Calculations on Al₆AuGd₂Si₄ (R3̄m) with PBE+U yield a volume of 20.1 Å^3/atom. Measurements on it find a volume of 19.58 Å³/atom (293 K, diffraction). With PW91, we obtain for NaCl-type yttrium monoselenide a volume of 24.0 Å^3/atom. In experiments on YSe (Fm-3m), the volume is 23.19 Å³/atom (diffraction). Calculations on ScInN2 (P4/mmm) (+1% uniaxial strain along [001]) with PET-MAD-S 1.6 (machine-learned potential) yield a volume of 12.0 Å^3/atom. Calculations on Ge₆Ir₇Mn₄ (Im3̄m) with DFT (PBE) yield a volume of 15.4 Å^3/atom. Calculations on Al₂CuRu (Amm2) (-1% (001) biaxial strain) with PET-OMat-S (machine-learned potential) yield a volume of 13.3 Å^3/atom. With rev-vdW-DF2, we obtain for Pd₄Se₅SnTe₅ (P3m1) a volume of 23.2 Å^3/atom. With DFT (PBE), we obtain for O₆Pb₂SnTi (P4/mmm) (2.5 GPa) a volume of 13.1 Å^3/atom. With DFT (PBE), we obtain for Ge₂NiPt₃Si₂ (Pm) (uniaxial strain ε = +3.6% along [010]) a volume of 15.5 Å^3/atom. Calculations on Ba2InSbO6 (R-3) with DFT (r2SCAN) (remark: doubtful) yield a volume of 14.2 Å^3/atom. Calculations on Si₂Zr₃ (P4/mbm) with DFT (r2SCAN) yield a volume of 18.7 Å^3/atom. With PBE+U, we obtain for CrK₂O₃Rb (C2/m) a volume of 19.8 Å^3/atom. With PET-OMAD-S (machine-learned potential), we obtain for strontium nitride chloride (R3̄m) a volume of 22.3 Å^3/atom. Experiment gives Sr2NCl (R-3m) a volume of 22.81 Å³/atom (diffraction). Calculations on La₂N₂S₂Sn (P6̄m2) (3 GPa) with DFT (r2SCAN) yield a volume of 19.9 Å^3/atom. Calculations on NbW (Cmmm) (at 9 GPa) with SCAN yield a volume of 16.0 Å^3/atom. With PBE+D3(BJ), we obtain for ordered GaTe₀.₆S₀.₄ (I4/mmm) a volume of 22.3 Å^3/atom. With PET-OMat-S (machine-learned potential), we obtain for GdCuGa2 (Cmmm) a volume of 19.1 Å^3/atom.